Calculated properties

We ran Hartree-Fock on rhombohedral Ga$_4$BAs$_3$Sb$_2$ (space group R3m) and found that its computed largest eigenvalue gap in the neighborhood of the Fermi level is 5.818 eV and its computed E$_{gap}$ (HOMO-LUMO) is 5.818 eV.

When rhombohedral NaRhSe$_2$ (space group R3m) is calculated with HSEsol, the computed largest eigenvalue gap in the neighborhood of the Fermi level is 1.431 eV and the computed E$_{gap}$ (HOMO-LUMO) is 1.431 eV.

We ran HSE06+D3(BJ) on neutral antisite S on the Se sublattice (site 3 of 3) in monoclinic ordered InTe$_{0.375}$Se$_{0.375}$S$_{0.25}$ (space group Pm) (32-atom supercell) and found that its computed largest eigenvalue gap in the neighborhood of the Fermi level is 1.131 eV and its computed E$_{gap}$ (HOMO-LUMO) is 1.131 eV.

When ferroelectric LiNbO3 (space group R3c) is calculated with LDA, the computed largest eigenvalue gap in the neighborhood of the Fermi level is 3.525 eV and the computed E$_{gap}$ (HOMO-LUMO) is 3.525 eV. When it is measured, the optical gap is 3.8 eV (optical absorption).

When C incorporated on the O sublattice (1-fold site) in tetragonal PbTiO$_3$ (space group P4mm) (sublattice concentration 1/18) is calculated with HSE06, the computed largest eigenvalue gap in the neighborhood of the Fermi level is 1.393 eV, the computed E$_{gap}$ (HOMO-LUMO) is 1.393 eV, the cell spin magnetic moment is 2 μB and the maximum site-projected spin moment is 0.913 μB.

When rhombohedral CsNiF$_3$ (space group R3m) is calculated with DD-r²SCANH, the computed largest eigenvalue gap in the neighborhood of the Fermi level is 9.346 eV, the computed E$_{gap}$ (HOMO-LUMO) is 9.346 eV and the maximum site-projected spin moment is 1.837 μB. When CsNiF3 (P63/mmc) is measured, the ordered moment is 2.26 μB (for Ni, neutron diffraction).

When a neutral Pt-on-Ni antisite (site 3 of 3) in PtNi3O6 (space group R3) (40-atom cell) is calculated with HSE06, the computed largest eigenvalue gap in the neighborhood of the Fermi level is 1.180 eV, the computed E$_{gap}$ (HOMO-LUMO) is 0.181 eV, the cell spin magnetic moment is 0.000 μB and the maximum site-projected spin moment is 1.738 μB.

We ran PBEsol on C substituting for N (next to 3 Ga and 3 Sc) in Sc3InGa2N6 (space group Pm) (1 in 12) (remark: doubtful: it relaxed to a cell whose proportions differ from the given one's by over 8%) and found that its computed largest eigenvalue gap in the neighborhood of the Fermi level is 0.439 eV and its computed E$_{gap}$ (HOMO-LUMO) is 0.000 eV.